First-principles data

Task: estimate the HSE06 result for Li2Ag8Be5Ge4SiS20 (C2).
Answer: calculated band gap including spin-orbit coupling 3.00 eV, theoretical density 4.01 g/cm3 and energy relative to competing phases 2 meV/atom

Task: estimate the r2SCAN result for Sc2Fe2RuAl (Cmcm).
Answer: shear modulus G 52 GPa and tensile modulus 137 GPa

Q: What does r2SCAN give for a CsRb2SeF(100) slab (Pna21)?
A: The E_vac − E_VBM is 2.31 eV.

Q: What does r2SCAN give for Ba3Sc2W2O12 (Pn-3m)?
A: The formation energy per atom is -3.13 eV/atom.

Q: What does r²SCAN+rVV10 give for Na6Mg(SO4)4 (C2)?
A: The mean atomic volume is 12.1 A^3/atom.
Experimentally, Na6Mg(SO4)4 (P21/c) has a volume of 12.57 Å³/atom (diffraction).

Q: What does r2SCAN give for a Na2Ba3Ca5B6N12(110) slab (P2/m)?
A: The E_surf is 0.86 J m⁻².

Q: What does r²SCAN+rVV10 give for Rb3Ga5As14 (P23)?
A: The formation energy per atom is -0.22 eV/atom.

Q: What does r2SCAN give for Ag15MoI2F12 (C2/m)?
A: The mean atomic volume is 16.8 A^3/atom.

Task: estimate the r²SCAN+rVV10 result for Ba2La2Bi2Sb (R-3m).
Answer: mean atomic volume 43.8 A^3/atom

Q: What does HSE06 give for Gd16O25 (R3)?
A: The calculated energy band gap is 0.16 eV.

Q: What does r2SCAN give for V2O4(SeO3) (P212121)?
A: The EST(h⁺) is 1.09 eV and the hole polaron level depth (ε_pol − E_VBM) is 2.69 eV.

Q: What does r2SCAN give for Ge6N7 (P6/m)?
A: The calculated energy band gap is 2.00 eV.

Task: estimate the r2SCAN result for ordered Hf0.75Zr0.25O2 (P-1).
Answer: calculated energy band gap 4.40 eV

Q: What does r²SCAN+rVV10 give for a neutral Ag vacancy in BaAgInSe3 (Cmcm) (Ag-rich)?
A: The ΔEf is 0.44 eV.

Q: What does HSE06+D3 give for ZnAlPS (R3m)?
A: The formation energy per atom is -0.83 eV/atom.

Task: estimate the r2SCAN result for the (10-17) surface of Be3AlN3 (R3m).
Answer: E_surf 1.69 J m⁻²

Q: What does HSEsol give for Cs8Ta8Si8TeS39 (P1)?
A: The mean atomic volume is 25.9 A^3/atom.

Task: estimate the r2SCAN result for CaLu2Hf3N6 (C2/m).
Answer: bulk modulus 218 GPa

Q: What does HSE06 give for CeThO4 (P-3m1)?
A: The calculated energy band gap is 3.14 eV.

Q: What does r²SCAN+rVV10 give for ordered Ge0.5Si0.5 (P-6m2)?
A: The bulk modulus is 86 GPa.

Task: estimate the r2SCAN result for Ir2AgP2Br (I4/mmm).
Answer: bulk modulus 84 GPa

Task: estimate the RPBE result for a Sc2CO(100) slab (I41/amd) (remark: on (100), N next to Sc, H to C and Sc).
Answer: RPBE energy barrier for dissociative chemisorption of NH3(g) 0.14 eV, RPBE energy barrier for NH3 dissociation from the molecularly adsorbed state 0.60 eV and NH3 dissociation TS energy (RPBE) 0.14 eV

Task: estimate the r2SCAN result for the (01-12) surface of Ti4V2O9 (P-3c1) (remark: on (01−12), next to O and V).
Answer: DFT-r2SCAN reaction barrier for H2 dissociation starting from the free molecule and clean surface 0.43 eV, energy barrier for H2 dissociation from the molecularly adsorbed state (r²SCAN) 0.76 eV, DFT-r2SCAN transition-state energy for bond cleavage in H2 0.43 eV and E_ads(dissociated H2, adjacent fragments, r2SCAN) 0.32 eV

Q: What does DD-r²SCANH give for Sc2SiO5 (P21/c)?
A: The difference between the lowest direct and fundamental band gaps (E_dir − Eg) in DD-r2SCANH is 0.24 eV.

Q: What does r2SCAN give for B9C3N8 (C2/m)?
A: The mean atomic volume is 9.5 A^3/atom.

Task: estimate the r²SCAN+U+rVV10 result for CaCo2Te3O8Cl2 (P21/c).
Answer: formation energy per atom -1.54 eV/atom

Task: estimate the r2SCAN result for the (0001) surface of Bi2Cu4Sc3O6 (P-3m1).
Answer: E_surf 0.08 J m⁻²

Q: What does r2SCAN give for the (061) surface of CrB-type HfAl (Cmcm)?
A: The E_vac − EF is 4.42 eV.

Q: What does r2SCAN give for V8GeSi9As6 (P4mm)?
A: The calculated energy band gap is 0.00 eV.

Task: estimate the r2SCAN result for Sr11P6O2 (Ibam).
Answer: formation energy per atom -1.59 eV/atom

Task: estimate the r2SCAN result for LiNiSn (P-62m).
Answer: formation energy per atom -0.18 eV/atom

Q: What does r²SCAN+U give for Ti8Nb3SbO26 (P2/m)?
A: The theoretical density is 4.09 g/cm3 and the energy relative to competing phases is 47 meV/atom.